At the SOGGA level, Ag10PtAu (Fmmm, orthorhombic) (ε_biax = +1.5% in the (100) plane) shows a mean atomic volume of 16 Å^3/atom. According to r²SCAN, InSn (I4_1/amd, tetragonal) has a mean atomic volume of 27 Å^3/atom. At the r²SCAN level, RbTlBa2Br6 (R3) shows a theoretical direct band gap of 4.748 eV. At the DFT-LDA level, Janus SnSSe (P3m1, trigonal) ([11-20] axis strained uniaxially by +1%) shows a mean atomic volume of 23 Å^3/atom. At the MACE-MPA-0 (machine-learned potential) level, MgZn3O4 (P-4m2) (on the lattice of CdZn3O4) shows a min. optical phonon freq. at Γ (imag. as negative) of 97.36 1/cm. According to HSE, Al2Te3 (Imm2, orthorhombic) has a theoretical band gap of 1.8 eV. Measurements on Al2Te3 (phase not stated) find a band gap of 2.4 eV. At the HSE level, B2 PdAl (Pm-3m, cubic) (shear strain of +2.25% between the [110] and [001] directions) (remark: without LO-TO splitting) shows a highest-frequency Γ mode without LO–TO splitting of 244 1/cm. According to DFT-LDA, TaW5 (Cmmm, orthorhombic) has an electronic density of states near the Fermi level (within about 0.2 eV) of 0.376 states/eV per atom, a shear modulus (VRH average) of 146.0 GPa, an aggregate Young's modulus Y (VRH) of 380.9 GPa, a polycrystalline Poisson's ratio ν (Hill average) of 0.304, an aggregate compressional wave velocity VP of 5.167 km s⁻¹ and a speed of sound (shear waves, polycrystal) of 2.740 km s⁻¹. At the HSE level, FeC2N2S2 (C2/m, monoclinic) (under uniaxial strain of +1.5% in the [100] direction, other dimensions fixed) (remark: not the ground state) shows a theoretical band gap of 2.6 eV. Measurements on unstrained FeC2N2S2 (C2/m) find a band gap of 3.2 eV (powder, diffuse reflectance). At the GGA-PBEsol level, ScIn2Al (I-4m2, tetragonal) (remark: without LO-TO splitting) shows a highest-frequency Γ mode without LO–TO splitting of 225 1/cm. According to MACE-MPA-0 (machine-learned potential), ordered Cs0.25Rb0.75HSe (P1, triclinic) (remark: doubtful: it relaxed to a cell whose proportions differ from the given one's by over 8%) has a speed of sound (shear waves, polycrystal) of 1.279 km s⁻¹ and a Debye temperature from elastic wave velocities of 136.6 K. At the HSE level, Ag2CdSiSe4 (I-42m, tetragonal) ([001] axis strained uniaxially by +0.5%) shows a theoretical direct band gap of 1.446 eV, an energy difference ΔE with respect to the unstrained lattice of 0.066 meV atom⁻¹ and a uniaxial tensile stress (negative in compression) of 0.164 GPa. At the GGA-PBEsol level, BaPdCuGa (R3m) (-1.5% biaxial strain in the (0001) plane) (remark: doubtful) shows an energy difference ΔE with respect to the unstrained lattice of 5.666 meV atom⁻¹. At the HSE level, AgAuCuSbS4 (P222, orthorhombic) shows a min. optical phonon freq. at Γ (imag. as negative) of -51.58 1/cm. At the r²SCAN level, NbRuCu4 (F-43m, cubic) shows a room-temperature resistivity of 25 micro-ohm cm. According to G0W0+BSE, ordered Ge0.5Si0.5O2 (I4_1md, tetragonal) ([110] axis strained uniaxially by +1%) has a BSE refractive index at 589 nm of 1.903. At the GGA-PBEsol level, BaPtAl3 (I4mm, tetragonal) shows a mean atomic volume of 22 Å^3/atom. At the GGA-PBEsol level, MgO2 (Pa-3) shows a min. optical phonon freq. at Γ (imag. as negative) of 217.3 1/cm, a mean κ_lat (T = 300 K) of 35.50 W/(m·K) and a mean κ_lat of the monoisotopic crystal at T = 300 K of 37.49 W/(m·K). According to PBEsol0, monoclinic ZrO2 ([010] axis strained uniaxially by -1.2%) has a theoretical band gap of 6.0 eV. When unstrained ZrO2 (P21/c) is measured, the band gap is 5.5 eV. At the OFR2 level, NiRhAl2 (P3m1, trigonal) shows an electronic density of states near the Fermi level (within about 0.2 eV) of 0.614 states/eV per atom and a Fermi velocity averaged over the Fermi surface of 3.908 10⁵ m/s. At the DFT-LDA level, TaNb2Cr2Mo (Cmmm, orthorhombic) (ε_biax = +2.4% in the (010) plane) shows an electronic density of states near the Fermi level (within about 0.2 eV) of 0.767 states/eV per atom, an energy difference ΔE with respect to the unstrained lattice of 17.57 meV atom⁻¹ and an average in-plane normal stress (+ tensile, − compressive) of 7.484 GPa. At the r²SCAN level, In4Al2PSb5 (P3m1) (+1.5% biaxial strain in the (0001) plane) shows a min. optical phonon freq. at Γ (imag. as negative) of 25.69 1/cm. At the WC level, BeZnGe2As4 (I-4, tetragonal) (under uniaxial strain of +1% in the [110] direction, other dimensions fixed) shows an energy difference ΔE with respect to the unstrained lattice of 0.871 meV atom⁻¹ and a uniaxial tensile stress (negative in compression) of 1.366 GPa. According to r²SCAN, TiNbV4 (F-43m) (remark: without LO-TO splitting) has a highest-frequency Γ mode without LO–TO splitting of 332 1/cm.